Calculated properties

Calculations on the (100) surface of HfSnO4 (Cmmm) (6.8 Å film) with GGA-PBEsol yield an IP of 7.73 eV. With r²SCAN, we obtain for the (100) tetragonal NaCuSe surface (P4/nmm, tetragonal) (thickness t = 10.1 Å) an IP of 3.54 eV. With GGA-PBE, we obtain for the (010) surface of cotunnite-type CaH2 (Pnma) (7.1 Å film) an IP of 4.38 eV. With HSE06@PBE, we obtain for the (010) monoclinic InGaS3 surface (Cm, monoclinic) (thickness t = 5.7 Å) an IP of 6.76 eV. With vdW-DF-cx, we obtain for a nanosheet of monoclinic Hf2TiSnS8 (Cm, monoclinic) (2-layer-thick film) (remark: doubtful) an IP of 6.40 eV. Calculations on the (001) cubic SnS2 surface (Fd-3m, cubic) (thickness t = 7.9 Å) with LDA yield an IP of 6.13 eV. As measured, SnS2 (2H polytype, hexagonal layered, P-3m1) has an ionisation energy of 6.44 eV (single crystal, (001) face, 300 K, XPS valence band and secondary electron cut-off). With LDA, we obtain for the (010) surface of In3AlAs4 (Cm) (6.3 Å film) an IP of 5.22 eV. Calculations on the (10-11) surface of T2-MgAl2C2 (P-3m1) (5.2 Å film) with PBEsol+D3 yield an IP of 3.65 eV. With r²SCAN, we obtain for the (110) tetragonal MgCdSe2 surface (I-42d, tetragonal) (thickness t = 8.5 Å) an IP of 6.35 eV. Calculations on the (110) chalcopyrite CuAlSe2 surface (I-42d, tetragonal) (thickness t = 5.9 Å) with PBE+D3(BJ) yield an IP of 5.51 eV. With r²SCAN+D3(BJ), we obtain for a nanosheet of monoclinic Hf3ZrSe8 (C2/m, monoclinic) (2-layer-thick film) an IP of 5.89 eV. Calculations on a nanosheet of monoclinic Ge2SSe (P21/m, monoclinic) (4-layer-thick film) with HSE06@PBE yield an IP of 5.03 eV. When Ge2SSe (alloy, Pnma) is measured, the ionisation energy is 5.6 eV (XPS).